Calculated properties

| Formula | Symmetry | Case | Theory | Remark | Result | expt. |
|---|---|---|---|---|---|---|
| L21 Co₂FeSi | - | under uniaxial strain of +1.5% in the [111] direction | DFT-PBEsol | - | length of lattice vector a 5.560 angstrom; ρ 7.802 g/cc; mean nearest-neighbour distance 2.397 angstrom; shortest Fe–X distance (X in the first shell) 2.399 angstrom; distance from iron to the furthest atom in its first coordination sphere 2.433 angstrom; average lateral strain -0.352 % | unstrained Co2FeSi (Fm-3m): a = 5.645 Å (powder XRD) |
| triclinic Pd₂Cu₁₃ | P1̄, #2 | (001)-plane biaxial strain: +3% | GFN1-xTB (tight binding) | - | average volume per atom 14.2 Å^3/atom | - |
| tetragonal GdPt₃Ge | P4mm, #99 | fixed ScPt₃Ge cell | DFT-PBEsol | - | DOS within ~0.2 eV of E_F 0.442 states/eV per atom; spin polarisation of the electronic states near the Fermi level -9.18 %; Hill shear modulus 67.20 GPa; modulus of elasticity (Hill average) 175.6 GPa; stiffness matrix element C11 248.4 GPa; stiffness matrix element C12 149.1 GPa | - |
| tetragonal calcium indium oxide (CaIn₂O₄) | I4/mmm, #139 | - | DFT (LDA) | doubtful: it includes the strain energy of another functional's geometry | formation energy per atom -2.14 eV/atom | - |